Simulation summary

When Cs2K2BeBi2 [R3m] is calculated with PET-OMat-S (machine-learned potential), the energy of formation is -0.2 eV per atom.

We ran PET-MAD-S 1.6 (machine-learned potential) on CsGaSe2 [C2/c] and found that its energy of formation is -1.2 eV per atom.

We ran MACE-MPA-0+D3(BJ) (machine-learned potential) on Sb4Se4ICl3 [Cm] and found that its energy of formation is -0.6 eV per atom.

When Mg2PtZn [P6_3/mmc] is calculated with r²SCAN, the energy of formation is -0.6 eV per atom.

When Ba4SeS2Te [Pmmm] is calculated with LDA (remark: doubtful: it includes the strain energy of another functional's geometry), the energy of formation is -2.0 eV per atom.

We ran OFR2 on ordered NiGa0.25Al0.75 [P4/mmm] (remark: doubtful: it includes the strain energy of another functional's geometry) and found that its energy of formation is -0.6 eV per atom.

When FeCoNi2 [P4/mmm] is calculated with GGA-PBEsol, the energy of formation is -0.1 eV per atom.

When Ti2Ni (Fd-3m) is measured, the formation enthalpy is -83.68 kJ/mol (298 K). We ran r²SCAN on Ti2Ni [I4/mmm] and found that its energy of formation is -0.3 eV per atom.

When Ta2TiCo9 [P-3m1] is calculated with MACE-MPA-0 (machine-learned potential), the energy of formation is -0.2 eV per atom.

When HfSc3Ni2 [Fmm2] is calculated with r²SCAN, the energy of formation is -0.3 eV per atom.

We ran GGA-PBEsol on Ti3Mo3PtAl [R3] and found that its energy of formation is -0.4 eV per atom.

When K2AlInTe4 [I-42m] is calculated with HSE, the energy of formation is -0.9 eV per atom.

When Mg2ZnTe3 [P-3m1] is calculated with PET-OMat-S (machine-learned potential), the energy of formation is -0.6 eV per atom.

Measurements on Pd3In (I4/mmm) find a formation enthalpy of -212.6 kJ/mol (powder, 320 K, liquid-tin solution calorimetry). We ran r2SCAN+rVV10 on Pd3In [Pmmn] and found that its energy of formation is -0.5 eV per atom.

We ran SCAN+rVV10 on Zr6PdIn [Pm-3] and found that its energy of formation is -0.4 eV per atom.

We ran LDA on Sc5InYN7 [R3m] (remark: doubtful: it includes the strain energy of another functional's geometry) and found that its energy of formation is -2.0 eV per atom.